MgZr3C2 (P63/mmc, #194) by HISS => average DOS within approximately ±0.4 eV of the Fermi level 0.369 states/eV per atom
In3Ga3B2As8 (Pm, #6), Mg dopant on an In site (site 1 of 3), substituted fraction x = 1/6 by r2SCAN (remark: doubtful) => energy of substitution -0.28 eV
SnSi6CGe6 (P1), neutral Ge vacancy (site 6 of 6), 28-atom cell by HISS => average DOS within approximately ±0.4 eV of the Fermi level 0.144 states/eV per atom
Rb2PdF3Br (Amm2, #38), neutral Pd vacancy defect, relative to the pure elements, supercell of 28 atoms by r2SCAN => defect formation energy 3.19 eV
lanthanum lutetium oxide (C2/m, #12) by MACE-MPA-0 (machine-learned potential) => Debye temperature Θ_D from the average sound velocity 280.7 K
Ti3S4Te2 (C2/m) by rVV10 => bulk modulus B 30 GPa
Co3Ni2Ag (P-6m2, #187), (11-20) surface plane, t_film = 3.8 Å by HISS (remark: doubtful: the cells may be in different spin or electronic states, so their differences needn't come from the stated change) => total magnetic moment per atom 1.29 μB/atom
ordered Hf0.5Zr0.5S2 (C2/c, #15) by r2SCAN+D3(BJ) => median optical transition energy 4.817 eV
BiSbS3 (C2/m, #12), 2D sheet, 2-layer stack by PBEsol+D3(BJ) => E_vac − E_CBM 4.90 eV
LiMnPO5 (P-1), N substituting for P, 1 in 4 by HSE06 => energy of substitution 10.32 eV
Ta2WMoS8 (P-6m2, #187), Nb dopant on a W site, substituted fraction x = 1/4 by PET-OMAD-S (machine-learned potential) (remark: doubtful: it includes the strain energy of another functional's geometry) => energy of substitution -0.97 eV
Ti2PdN (R-3m), (11-20) surface, 7.3 Å film by PBEsol => specific surface energy 2.30 J/m2
Au2AlGaS4 (I222, #23) by HSE06+D3 => average volume per atom 22.0 A^3/atom
Cu3AsS4 (P-43m, #215) by SCAN => average DOS within approximately ±0.4 eV of the Fermi level 0.348 states/eV per atom
CsPO2H2 (Pnma, #62) by HSE06 => unit cell dimension a 8.710 Å, lattice constant b 6.675 Å [experiment: a = 8.378, b = 6.627, c = 7.917 Å (298 K, diffraction, on the paper's own axes)]
RbZn2BO3Cl2 (R32, #155), Ge dopant on a B site, substituted fraction x = 1/4 by TM => calculated maximum bandgap in the neighbourhood of the Fermi energy 1.712 eV, calculated E_LUMO − E_HOMO 0.977 eV [experiment: undoped RbZn2BO3Cl2 (R32): optical gap 6.25 eV (UV absorption edge)]
ZrTaC (P2/m, #10) by PET-MAD-S 1.6 (machine-learned potential) => mixing enthalpy with respect to P-3m1 Zr2C and P-3m1 Ta2C 32.92 meV per atom
gamma2-Mn5Al8, Mg dopant on an Al site (next to 9 Al and 3 Mn), substituted fraction x = 1/16 by HSE06 => average DOS within approximately ±0.4 eV of the Fermi level 0.426 states/eV per atom, spin polarization near the Fermi level -31.83 %, total spin moment per cell 36.74 μB, largest atomic spin magnetic moment 4.068 μB
GaAlSe3, neutral Se vacancy defect (next to 2 Al and 1 Ga) in a sheet, 60-atom simulation cell by r2SCAN (remark: doubtful) => ionization energy 5.87 eV
InSbSe, Pb substituting for Sb (site 2 of 2) in a sheet, 1 in 12 by LDA (remark: doubtful) => E_vac − E_CBM 4.97 eV
NaAlSe2 (I4/mcm, #140), (100) surface plane, t_film = 11.3 Å by HISS => calculated minimum direct energy gap 3.760 eV
La3Pt2NiIn3 (P-62m), (10-10) surface, 6.6 Å film by HISS => calculated electronic band gap 0.00 eV
TaMoRh8 (Cmmm) by AM05 (remark: doubtful: it includes the strain energy of another functional's geometry) => mixing enthalpy with respect to I4/mmm MoRh4 and I4/mmm TaRh4 -10.93 meV per atom
YPt2Si (Pnma, #62), Ge dopant on a Si site, substituted fraction x = 1/8 by MS0 (remark: doubtful: it includes the strain energy of another functional's geometry) => energy of substitution 0.18 eV
Ra2SrCd6As6 (P-31m, #162) by PBEsol => formation energy from the elements -0.58 eV atom⁻¹
Ta4SnC2P (P-6m2, #187), (11-20) surface plane, t_film = 6.5 Å by WC => average DOS within approximately ±0.2 eV of the Fermi level 0.469 states/eV per atom
hexagonal Sb2Te (P-3m1) by rVV10 (remark: doubtful) => average DOS within approximately ±0.4 eV of the Fermi level 0.169 states/eV per atom
RhAuGa3 (C2/m, #12) by HSE06 (remark: doubtful: it includes the strain energy of another functional's geometry) => formation energy from the elements -0.43 eV atom⁻¹
ordered GaP0.5Sb0.5 (I-42d, #122), (110) surface plane, t_film = 8.2 Å by PET-OMat-S (machine-learned potential) => specific surface energy 0.55 J/m2
TiMnO4 (P2/c), (001) surface, 4.9 Å film by r2SCAN+rVV10 (remark: not the ground state) => specific surface energy 1.55 J/m2
AuCu5 (Cmmm) by PET-OMat-S (machine-learned potential) => average volume per atom 12.9 A^3/atom
Zr2VCoCu2 (C2/m, #12) by PET-OMat-S (machine-learned potential) => average volume per atom 15.1 A^3/atom